Simulation summary

GGA-PBEsol run on ordered ScAs0.25P0.75 (Pm-3m) finished: density = 3.900 g/cm³, mean distance to the nearest neighbour = 2.645 Å, lattice constant a = 5.290 Å, mean distance from As to its 6 nearest neighbours = 2.645 Å, mean distance from P to its 6 nearest neighbours = 2.645 Å
GGA-PBEsol run on N2 Ta1 W1 (Imm2) finished: density = 15.79 g/cm³, mean distance to the nearest neighbour = 2.186 Å, lattice constant a = 2.895 Å, lattice constant b = 5.717 Å, lattice constant c = 4.992 Å, mean distance from the W site to its 6 nearest neighbours = 2.198 Å
GGA-PBEsol run on Ga1 In2 N3 (P-3m1) finished: density = 8.206 g/cm³, mean distance to the nearest neighbour = 2.234 Å, lattice constant a = 3.189 Å, lattice constant c = 7.842 Å, mean distance from the Ga site to its 6 nearest neighbours = 2.176 Å
GGA-PBEsol run on rock-salt LaSb (Fm-3m) finished: density = 6.442 g/cm³, mean distance to the nearest neighbour = 3.227 Å, lattice constant a = 6.453 Å, mean distance from the Sb site to its 6 nearest neighbours = 3.227 Å [experiment: a = 6.49 Å (powder, X-ray diffraction)]
r²SCAN run on Al1 As2 In2 Sb1 (I-4m2) finished: density = 5.137 g/cm³, mean distance to the nearest neighbour = 2.604 Å, lattice constant a = 4.321 Å, lattice constant c = 18.29 Å, mean distance from the Sb site to its 4 nearest neighbours = 2.777 Å
GGA-PBEsol run on rock-salt ScAs (Fm-3m), -1.2% biaxial strain in the (001) plane finished: density = 5.131 g/cm³, mean distance to the nearest neighbour = 2.673 Å, shortest distance from As to its first shell of neighbours = 2.673 Å, longest distance from As to its first shell of neighbours = 2.715 Å, strain normal to the (001) plane = 0.360 %
GGA-PBEsol run on Be3 Hg1 S4 (P-43m) finished: density = 4.424 g/cm³, mean distance to the nearest neighbour = 2.185 Å, lattice constant a = 5.112 Å, mean distance from Hg to its 4 nearest neighbours = 2.445 Å, mean distance from Be to its 4 nearest neighbours = 2.147 Å
GGA-PBEsol run on defect chalcopyrite mercury gallium sulfide finished: density = 5.005 g/cm³, lattice constant a = 5.511 Å, lattice constant c = 10.23 Å, mean distance from the Hg site to its 4 nearest neighbours = 2.539 Å [experiment: density 4.95 g/cm³ (chalcopyrite type), a = 5.507, c = 10.23 Å (defect chalcopyrite, 298 K)]
GGA-PBEsol run on ordered Cs0.5K0.5Br (P4/mmm) finished: density = 3.283 g/cm³, mean distance to the nearest neighbour = 3.474 Å, mean distance from K to its 6 nearest neighbours = 3.475 Å, mean distance from Cs to its 6 nearest neighbours = 3.475 Å
GGA-PBEsol run on ordered Sc0.5In0.5N (P4/mmm), 1/1 superlattice finished: density = 6.548 g/cm³, mean distance to the nearest neighbour = 2.275 Å, lattice constant a = 3.217 Å, lattice constant c = 4.602 Å, mean distance from Sc to its 6 nearest neighbours = 2.283 Å, mean distance from In to its 6 nearest neighbours = 2.283 Å
GGA-PBEsol run on Sr4TeSe3 (Pm-3m) finished: density = 4.704 g/cm³, mean distance to the nearest neighbour = 3.160 Å, lattice constant a = 6.320 Å, mean distance from Se to its 6 nearest neighbours = 3.160 Å, mean distance from Te to its 6 nearest neighbours = 3.160 Å
GGA-PBEsol run on La1 S4 Y3 (Pm-3m) finished: density = 5.165 g/cm³, mean distance to the nearest neighbour = 2.779 Å, lattice constant a = 5.557 Å, mean distance from La to its 6 nearest neighbours = 2.779 Å, mean distance from Y to its 6 nearest neighbours = 2.779 Å
r²SCAN run on rock-salt BaS (Fm-3m), -0.5% biaxial strain in the (001) plane finished: density = 4.283 g/cm³, mean distance to the nearest neighbour = 3.195 Å, shortest distance from Ba to its first shell of neighbours = 3.195 Å, longest distance from Ba to its first shell of neighbours = 3.217 Å, strain normal to the (001) plane = 0.180 % [experiment: unstrained BaS (cubic, Fm-3m): density 4.25 g/cm³ (298 K)]
GGA-PBEsol run on tetragonal hafnium(II) hydride finished: density = 11.81 g/cm³, mean distance to the nearest neighbour = 2.031 Å, lattice constant a = 3.474 Å, lattice constant c = 4.207 Å, mean distance from the Hf site to its 8 nearest neighbours = 2.031 Å [experiment: density 11.4 g/cm³ (tetragonal, 298 K), a = 4.882 Å (tetragonal, 298 K, face-centred tetragonal cell)]
GGA-PBEsol run on zincblende cadmium(II) telluride, -2.4% biaxial strain parallel to (001) finished: density = 5.927 g/cm³, mean distance to the nearest neighbour = 2.797 Å, shortest distance from Te to its first shell of neighbours = 2.797 Å, longest distance from Te to its first shell of neighbours = 2.797 Å, strain normal to the (001) plane = 3.190 % [experiment: unstrained CdTe (cubic, F-43m): density 5.87 g/cm³ (300 K)]
GGA-PBEsol run on Ge3 Ru2 (I4/mmm) finished: density = 9.758 g/cm³, mean distance to the nearest neighbour = 2.587 Å, lattice constant a = 3.185 Å, lattice constant c = 14.09 Å, mean distance from the Ge site to its 14 nearest neighbours = 2.830 Å [experiment: Ge3 Ru2 (orthorhombic Ge3 Ru2 type, Pbcn): density 9.23 g/cm³ (X-ray density)]
GGA-PBEsol run on C4 Hf1 Ta3 (P4/mmm) finished: density = 14.22 g/cm³, mean distance to the nearest neighbour = 2.227 Å, lattice constant a = 3.167 Å, lattice constant c = 8.960 Å, mean distance from the Hf site to its 6 nearest neighbours = 2.249 Å
GGA-PBEsol run on BN (F-43m), -3% biaxial strain in the (001) plane finished: density = 3.682 g/cm³, mean distance to the nearest neighbour = 1.538 Å, shortest distance from B to its first shell of neighbours = 1.538 Å, longest distance from B to its first shell of neighbours = 1.538 Å, strain normal to the (001) plane = 1.361 % [experiment: unstrained BN (zinc blende (c-BN), F-43m): density 3.47 g/cm³]
GGA-PBEsol run on C1 Ge1 Li2 (P63/mmc) finished: density = 3.266 g/cm³, mean distance to the nearest neighbour = 2.271 Å, lattice constant a = 2.719 Å, lattice constant c = 15.65 Å, mean distance from the Li site to its 3 nearest neighbours = 2.122 Å
GGA-PBEsol run on K4H3F (Pm-3m) finished: density = 1.806 g/cm³, mean distance to the nearest neighbour = 2.737 Å, lattice constant a = 5.474 Å, mean distance from F to its 6 nearest neighbours = 2.737 Å, mean distance from H to its 6 nearest neighbours = 2.737 Å
GGA-PBEsol run on Al2 N1 P1 (Pmc21) finished: density = 2.790 g/cm³, mean distance to the nearest neighbour = 2.025 Å, lattice constant a = 3.474 Å, lattice constant b = 6.039 Å, lattice constant c = 5.615 Å, mean distance from the Al site to its 2 nearest neighbours = 1.944 Å
r²SCAN run on ZrWSi2 (P-6m2) finished: density = 7.935 g/cm³, mean distance to the nearest neighbour = 2.459 Å, lattice constant a = 3.897 Å, lattice constant c = 5.270 Å, mean distance from the Si site to its 7 nearest neighbours = 2.568 Å
r²SCAN run on N4 Nb1 Ti2 Zr1 (P4/mmm) finished: density = 6.606 g/cm³, mean distance to the nearest neighbour = 2.155 Å, lattice constant a = 3.102 Å, lattice constant c = 8.774 Å, mean distance from the Nb site to its 6 nearest neighbours = 2.186 Å
GGA-PBEsol run on ordered Al0.5Ga0.5P (P-4m2) finished: density = 3.246 g/cm³, mean distance to the nearest neighbour = 2.361 Å, mean distance from Ga to its 4 nearest neighbours = 2.361 Å, mean distance from Al to its 4 nearest neighbours = 2.363 Å